First-principles data

With r2SCAN, we obtain for Na3AsS4 in I-43m a volume of 21.9 Å3/atom.
With r2SCAN, we obtain for Sr2Ga2S in R-3m a volume of 26.5 Å3/atom.
With r2SCAN, we obtain for NdNi2As2 in P4/nmm a volume of 16.5 Å3/atom. In the lab, NdNi2As2 (P4/nmm) shows a volume of 16.15 Å³/atom (diffraction).
With PBEsol, we obtain for TbInTa2O8 in P2 a volume of 12.4 Å3/atom.